DFT results

[DFT-HSE06] β-SnB4O7: calculated E_g (direct) = 5.42 eV, calculated band gap including spin-orbit coupling = 4.73 eV, theoretical density = 4.45 g/cm^3, ΔE vs. competing phases = 10 meV per atom; vs lab value: density 4.44 g/cm³ (β, calculated from X-ray cell)
[r2SCANh] orthorhombic BaNb2O6 (Pbam): calculated E_g (direct) = 4.49 eV, calculated band gap including spin-orbit coupling = 3.94 eV, theoretical density = 5.61 g/cm^3, ΔE vs. competing phases = -54 meV per atom; vs lab value: BaNb2O6 (C2221): band gap 3.77 eV (powder, diffuse reflectance), band gap 3.84 eV (powder, diffuse reflectance); BaNb2O6 (orthorhombic): density 5.44 g/cm³ (298 K)
[DFT-HSE06] Mg2ZnSe2S (Cmc21): calculated E_g (direct) = 3.54 eV
[DFT-HSE06] orthorhombic SiSe (Cmc21): calculated E_g (direct) = 1.37 eV
[DFT-HSE06] tetragonal HfV2O6 (P42/mnm): calculated E_g (direct) = 2.43 eV, calculated band gap including spin-orbit coupling = 2.29 eV, theoretical density = 6.55 g/cm^3
[DFT-HSE06] orthorhombic TlGaCl4 (Pnma): calculated E_g (direct) = 5.48 eV
[DFT-HSE06] tetragonal ordered Sn0.5Ge0.25Si0.25 (I-42d): calculated E_g (direct) = 0.59 eV
[r2SCAN0] SrGa4O7 (C2/c): calculated E_g (direct) = 5.57 eV, calculated band gap including spin-orbit coupling = 5.57 eV, theoretical density = 4.72 g/cm^3, ΔE vs. competing phases = 1 meV per atom
[HSE06+D3] rhombohedral Bi2Te2Se (R-3m): calculated E_g (direct) = 0.39 eV, calculated band gap including spin-orbit coupling = 0.35 eV, theoretical density = 8.18 g/cm^3, ΔE vs. competing phases = -12 meV per atom; vs lab value: band gap 0.3 eV (n-type), density 7.5 g/cm³ (kawazulite)
[DFT-HSE06] rhombohedral Rb3CuTe2 (R-3c): calculated E_g (direct) = 2.85 eV
[optB86b-vdW] Ge2Se3 (P-31m): calculated E_g (direct) = 0.49 eV
[DFT-HSE06] MgTa2O6 (Pbcn): calculated E_g (direct) = 5.94 eV, calculated band gap including spin-orbit coupling = 5.82 eV, theoretical density = 7.83 g/cm^3, ΔE vs. competing phases = -39 meV per atom; vs lab value: MgTa2O6 (P42/mnm): optical gap 4.28 eV (at an unstated temperature, from the absorption edge in transmission, on a single crystal), band gap 4.28 eV (absorption edge in optical transmission)
[DFT-HSE06] Ca2FeO3Cl (P4/nmm): calculated E_g (direct) = 3.90 eV; vs lab value: optical gap 2.19 eV (from a direct-gap Tauc fit, at an unstated temperature, by optical absorption)
[DFT-HSE06] Hg3ZrSe2Cl6 (P21/c): calculated E_g (direct) = 4.03 eV
[DFT-HSE06] monoclinic Ba2B4Se13 (P21/c): calculated E_g (direct) = 2.25 eV
[DFT-HSE06] orthorhombic Cu2CdSnTe2Se2 (Fmm2): calculated E_g (direct) = 0.53 eV, calculated band gap including spin-orbit coupling = 0.42 eV, theoretical density = 5.80 g/cm^3, ΔE vs. competing phases = 17 meV per atom